DFT results

1. K2PBr5 (C2, No. 5): MACE-MPA-0 (machine-learned potential) average volume per atom 42.2 A^3/atom
2. AuF2 (Cmce), -2% uniaxial strain along [001]: rVV10 lowest zone-centre optic mode frequency (negative when imaginary) 63.01 cm^-1
3. SrHfV2O8 (C2/m): HSE06+BSE lowest direct exciton binding energy 1.349 eV, lowest bright exciton energy 3.542 eV, n at 589 nm including e–h interaction 2.019
4. Ga3AlSb4 (Amm2): r2SCAN-L average volume per atom 29.0 A^3/atom
5. LuZnPO (R-3m, No. 166): HSE06 calculated energy band gap 1.77 eV
6. CaClI (C2/m, No. 12), +3% uniaxial deformation along [001]: r2SCAN+D3(BJ) lowest zone-centre optic mode frequency (negative when imaginary) 42.68 cm^-1
7. MnAl (Pm-3m, No. 221): GW (G0W0@PBEsol) N(E) within ~0.2 eV of E_F 1.199 states/eV per atom, spin polarization ratio near the Fermi energy -46.33 %
8. TiTaPtAl5 (P4/mmm, No. 123): PBEsol intrinsic resistivity at 300 K 88.4 μΩ-cm
9. AlB2N3 (P-4m2, No. 115), external pressure of 3 GPa: r2SCAN average volume per atom 7.2 A^3/atom
10. Ti6C (Cmmm, No. 65): MS-PBEl average volume per atom 15.7 A^3/atom
11. Ba4Zn3CdSn4 (Imm2): HISS calculated energy band gap 0.00 eV
12. Y2ScInN4 (P4/mmm, No. 123), (001) biaxial strain, ε = -1%: BEEF-vdW E_strain 3.008 meV/atom, mean in-plane stress σ_∥ (positive = tensile) -3.457 GPa
13. Au2PdCuIn2 (C2, No. 5): PBEsol N(E) within ~0.2 eV of E_F 0.424 states/eV per atom, directionally averaged bare plasma frequency 6.280 eV, (ρλ)_avg over directions 10.47 10⁻¹⁶ Ω m²
14. ScAu4 (I4/m), +2.4% uniaxial strain along [110]: LAK N(E) within ~0.2 eV of E_F 0.278 states/eV per atom
15. Ga7P5As2 (R3m, No. 160): PBEsol average volume per atom 20.8 A^3/atom
16. LiSrSb (P4/nmm, No. 129): PET-MAD-S 1.6 (machine-learned potential) elastic modulus C44 33.39 GPa, ν_H 0.192, polycrystalline longitudinal elastic wave velocity v_l 4.081 km s⁻¹, polycrystalline transverse sound velocity 2.520 km s⁻¹, Debye temperature from elastic constants 273.4 K
17. Au5InGe (P4/mmm, No. 123): HSE06 (remark: doubtful: it includes the strain energy of another functional's geometry) ΔH_f -0.03 eV atom⁻¹
18. TiSe (P4/mmm, No. 123): PBEsol bulk modulus B_0 132 GPa
19. KGaH2 (Cmcm, No. 63): PET-OMAD-S (machine-learned potential) Hill shear modulus 12.11 GPa, aggregate Young's modulus Y (VRH) 29.99 GPa, ν_H 0.238, polycrystalline longitudinal elastic wave velocity v_l 3.677 km s⁻¹, polycrystalline transverse sound velocity 2.157 km s⁻¹, Debye temperature from elastic constants 273.3 K
20. HfFeIrIn (F-43m, No. 216), (110) biaxial strain, ε = -1.2%: HSE06 (remark: doubtful) calculated energy band gap 0.70 eV
21. SiSSe (Cc, No. 9): r2SCAN average volume per atom 24.5 A^3/atom
22. Ni2B (P-62m): MACE-MPA-0 (machine-learned potential) bulk modulus B_0 233 GPa; vs experiment: Ni2B (I4/mcm): bulk modulus = 236.8 GPa (powder, high-pressure X-ray diffraction)
23. In6P4SbAs (Cm, No. 8): r2SCAN0 calculated energy band gap 1.27 eV
24. Ga3AlN4 (R3m), +0.8% uniaxial strain along [11-20]: PET-OMat-S (machine-learned potential) (remark: without LO-TO splitting) highest-frequency Γ mode without LO–TO splitting 750 cm^-1
25. Zr2AuCd (P4mm, No. 99): PBEsol ΔH_f -0.33 eV atom⁻¹
26. GaAl2As3 (I-4m2): B1WC calculated minimum direct band gap 2.059 eV
27. LuRhH6 (R-3m): PBEsol elastic modulus C13 51.94 GPa, elastic modulus C33 142.6 GPa, elastic modulus C44 38.50 GPa, ν_H 0.263, polycrystalline longitudinal elastic wave velocity v_l 4.480 km s⁻¹, polycrystalline transverse sound velocity 2.540 km s⁻¹
28. SrSi2 (P6_3/mmc, No. 194): LDA N(E) within ~0.4 eV of E_F 0.367 states/eV per atom
29. ZrTe2 (R-3m, No. 166), external pressure of 3 GPa: HSE06+D3(BJ) calculated energy band gap 0.00 eV
30. GeBiTe3 (R-3, No. 148): r2SCAN+D3(BJ) lowest zone-centre optic mode frequency (negative when imaginary) 30.18 cm^-1
31. Zr2AlN (R-3m), on the lattice of Ti2AlN: r2SCAN calculated energy band gap 0.00 eV
32. Co2SbAsS2 (P2_1, No. 4), +1% uniaxial deformation along [001]: HSE06 (remark: without LO-TO splitting) highest-frequency Γ mode without LO–TO splitting 402 cm^-1